First-principles data

crystal  symmetry  case  method  remark  theoretical band gap [eV]  observed
In2 S6 Zn3  P3m1  (0001) biaxial strain, ε∥ = +3.6%, ε⊥ = 0  r2SCAN+D4  -  0.21  unstrained In2 S6 Zn3 (P3m1): band gap = 2.74 eV (powder, diffuse reflectance)
ordered Mg0.5Cd0.5  P3m1  +3% isotropic strain within the (0001) plane  DFT (PBE)  -  0.00  -
wurtzite boron phosphide  P63mc  +2% isotropic strain within the (0001) plane  DFT (PBEsol)  -  1.00  unstrained BP (zincblende, F-43m): band gap = 2.1 eV (300 K)
4H-tin diselenide  -  -4.5% isotropic strain within the (0001) plane  HSE06 hybrid DFT  -  0.63  unstrained SnSe2 (P-3m1): band gap = 1.02 eV
Mo1 S4 Te4 W3  P3m1  -  PBE0  doubtful: the step to a band edge, which was taken from another method's bands, may not hold here  0.92  -
ordered Ga0.5Al0.5N  P3m1  (0001) biaxial strain, ε∥ = -3%, ε⊥ = 0  HSE06@PBE  -  4.17  -
O8 Sn3 Zr1  P2  -  DFT-LDA  -  2.03  -
ferroelectric LiNbO3  R3c  +2.4% uniaxial strain along [11-20]  HSE06 hybrid DFT  -  4.79  LiNbO3 (R3c): optical gap = 3.72 eV (single crystal, undoped)
Ge1 O6 Sr2 Ti1  Fm-3m  -  DFT (PBE)  -  2.84  -
MnCr2S4 (manganese thiochromite)  C2/m  +2.4% [010] uniaxial strain  revTPSS  -  0.00  -
Mo1 Se8 V3  C2/m  -  DFT (PBEsol)  -  0.00  -
MnTi2SnO6  R3  -  r2SCAN meta-GGA  -  1.40  -
wurtzite GaAs  P63mc  -  DFT (PBE)  -  0.39  GaAs (F-43m): band gap = 1.42 eV (300 K)
α-MgCl2  R-3m  -1.2% biaxial strain in the (0001) plane  HSE06@PBE  -  7.14  unstrained MgCl2 (R-3m): band gap = 9.2 eV
Pb2TiSnO6  Amm2  -  DFT (PBE)  doubtful: the cell's symmetry or starting geometry may have kept it from a lower structure  2.24  -
NaCuS  P4/nmm  -  HSE06 hybrid DFT  -  1.66  -
WMoS4  P-6m2  +3.6% uniaxial strain along [0001], other dimensions held  HSE06@PBE  -  1.50  unstrained WMoS4 (alloy, P63/mmc): band gap = 1.4 eV (photoluminescence at ambient conditions)
2H-SiC  P63mc  at 10 GPa  HSE06 hybrid DFT  -  3.21  SiC (2H, P63mc) at ambient pressure: band gap = 3.3 eV
ZnGa2Se4 (zinc gallium selenide)  Fmm2  -  GLLB-SC  -  2.04  ZnGa2Se4 (phase not stated): band gap = 2.2 eV (298 K, approximate; structure uncertain)
tetragonal CsAuCl3 perovskite  -  +2.4% [001] uniaxial strain  DFT (PBEsol)  -  0.59  -
PdCo2NiSi8  C2/m  -  r2SCAN meta-GGA  -  0.00  -
Bi2 Li1 Nb1 O6  Pm  +3% isotropic strain within the (010) plane  r2SCAN+rVV10  -  2.74  -
Pb4 S2 Se1 Te1  Pm  +2.25% isotropic strain within the (100) plane  PBE0@PBE  -  0.97  -
Be4 La2 O10 Sc1 Y1  P1  -  TPSS  -  4.43  -
Cs3LiGe4  Pnma  -  PBE+D3(BJ)  -  1.04  -
Ba1 O3 Re1  P63mc  -2% isotropic strain within the (0001) plane  DFT (PBE)  -  0.00  -
HfSiO4 (hafnium silicate)  Cmmm  -  GW (G0W0@PBEsol)  -  3.68  HfSiO4 (amorphous): band gap = 6.0 eV
Ba1 Hf2 O6 Sr1  Amm2  -  HSE06@PBE  -  5.39  -
orthorhombic germanium monosulfide  Pnma  -  GW (G0W0@PBEsol)  -  1.39  band gap = 1.77 eV (298 K)
2H-SnS2  P-3m1  -  HSEsol  -  2.02  band gap = 2.22 eV (CdI2 type, single crystal, 300 K, indirect, allowed transitions, optical absorption)
S2 Se8 Sn4 W1  P3m1  -  DFT-LDA  -  0.00  -
Al1 O6 Y3  R3  in the unit cell of In3AlO6  DFT (PBE)  -  5.12  -